Computed values

Calculations on a neutral Zr vacancy defect (VZr) (3-fold site) in In1 N2 Zr3 in P6_3/mmc (36-site supercell) with DFT-PBEsol yield an average DOS within approximately ±0.4 eV of the Fermi level of 0.423 states/eV per atom.
With Stillinger-Weber (force field), we obtain for Cd2 S1 Se3 Te1 Zn3 in Pm a bulk elastic modulus of 65 GPa.
With DFT (LDA), we obtain for Si substituting for Sb (3-fold site) in stibnite Sb2S3 in Pnma (1 in 16) a calculated E_gap (HOMO-LUMO) of 0.311 eV.
With r²SCAN+SOC, we obtain for Ag4 Ge2 La3 Sn2(110) surface in C2/m (d_slab = 12.9 Å) (remark: doubtful: it includes the strain energy of another functional's geometry) a surface energy γ of 1.06 J/m².
With DFT (r2SCAN), we obtain for Cd4 S1 Se6 Te3 Zn6 in Pm a volume of 26.4 A^3/atom.
Calculations on Bi2 O4 Sr1 in C2/m with DSH yield a calculated widest DOS gap near the Fermi level EF of 4.521 eV and a calculated E_gap (HOMO-LUMO) of 4.521 eV.
Calculations on post-perovskite CaSnO3(110) surface (d_slab = 12.0 Å) with DFT (r2SCAN) yield an ionization energy of 5.83 eV. As measured, CaSnO3 (Pnma) has an ionisation energy of 8.305 eV (film, 12 nm, in situ UPS).
Calculations on a neutral Pd-on-Hf antisite (PdHf) (15-fold site) in As4 Hf2 Pd4 Ti1 in P1 (33-atom supercell, elemental reference states) with DFT (LDA) (remark: doubtful: it includes the strain energy of another functional's geometry) yield a defect formation energy of 2.68 eV.
With DFT-PBEsol, we obtain for a (110)-oriented slab of Pd1 Te4 Y5 (film thickness ~13 Å, plane indexed on the ordered lattice, S replacing the outermost Te atoms) a work function Φ of 3.02 eV.
With DFT (LDA), we obtain for a neutral Si vacancy defect (VSi) (site 3 of 5) in C1 Ge4 Si7 in R3 (24-site supercell) (remark: doubtful: the moment doesn't fit the electron count, so bands are partly filled on this k-mesh) a net μ_spin per cell of 0.509 μ_B and a maximum spin magnetic moment on a single atom of 0.260 μ_B.
With DFT (r2SCAN), we obtain for a neutral N interstitial (N_i) in Ni4 Pt1 Zr1 in F-43m (24-site supercell) a largest atomic shift in the host crystal of 0.248 Å.
Calculations on Te substituting for S (5-fold site) in Sc3S4 in P-1 (1 in 16) with DFT (r2SCAN) yield a lattice parameter a of 3.721 Å, a lattice constant b of 6.479 Å, a lattice constant c of 6.430 Å, an average nearest-neighbor distance at the 5-coordinate dopant site of 2.842 Å and a relative change in mean atomic volume of 2.883 %.
With GW (G0W0@r²SCAN), we obtain for Cu2 S1 Se2 Si1(100) surface in Cmc2_1 (d_slab = 5.7 Å) a calculated bandgap energy of 2.84 eV.
Calculations on Sc1 Si1 Ti1 in P4/nmm with PET-OMat-S (machine-learned potential) yield a G_VRH of 49.91 GPa, an aggregate Young's modulus Y (VRH) of 127.8 GPa, an elastic modulus C11 of 138.9 GPa, an elastic modulus C12 of 88.14 GPa, an elastic modulus C13 of 54.14 GPa and an elastic modulus C33 of 204.6 GPa.
With r²SCAN+D3(BJ)-ATM, we obtain for a two-dimensional structure of ordered MoS1.5Te0.5 in C2/m (1L nanosheet) a calculated bandgap energy of 1.47 eV.
With r²SCAN+D3(BJ)-ATM, we obtain for Nb1 Ta3 W5 in Imm2 a volume of 16.6 A^3/atom.
Calculations on a neutral Zr vacancy defect (VZr) (next to 6 Te) in Se2 Te4 Zr3 in P-3m1 (36-atom supercell, elemental reference states) with SG4 (remark: doubtful: it includes the strain energy of another functional's geometry) yield a defect formation energy of 5.03 eV.
With hybrid DFT (HSE06), we obtain for substitutional Se on the S site (SeS) (4-fold site) in Ag1 Al1 S2 in P3m1 (25% Se substitution) a lattice parameter a of 3.571 Å, a lattice constant c of 6.929 Å, an average nearest-neighbor distance at the 4-coordinate dopant site of 2.489 Å and a relative change in mean atomic volume of 4.044 %.
With vdW-DF3-opt2, we obtain for a (10-10)-oriented slab of Cu2 In3 Mg3 Rh1 (film thickness ~13 Å, plane indexed on the ordered lattice, Cd replacing the outermost In atoms) an average DOS within approximately ±0.2 eV of the Fermi level of 0.434 states/eV per atom.
With DFT (r2SCAN), we obtain for Cr3 Se4 in P-1 an average DOS within approximately ±0.4 eV of the Fermi level of 0.365 states/eV per atom and a maximum spin magnetic moment on a single atom of 3.039 μ_B. Experimentally, Cr3 Se4 (C2/m) has an ordered moment of 3 μB (for Cr, 4.2 K, Cr II site).
With WC, we obtain for MnPtTe4 in P2/m a calculated bandgap energy of 0.00 eV.
With HSE03, we obtain for a neutral O vacancy defect (VO) in Ba1 O6 Pd1 Sb1 in P312 (27-site supercell) an average DOS within approximately ±0.4 eV of the Fermi level of 0.416 states/eV per atom.
With HISS, we obtain for Au1 Mo1 V2(110) surface in P4/mmm (d_slab = 8.8 Å) an average DOS within approximately ±0.2 eV of the Fermi level of 0.630 states/eV per atom.
With DFT-PBEsol, we obtain for Al1 Ca4 Zn1 in P4/mmm an E_f of -0.15 eV atom⁻¹.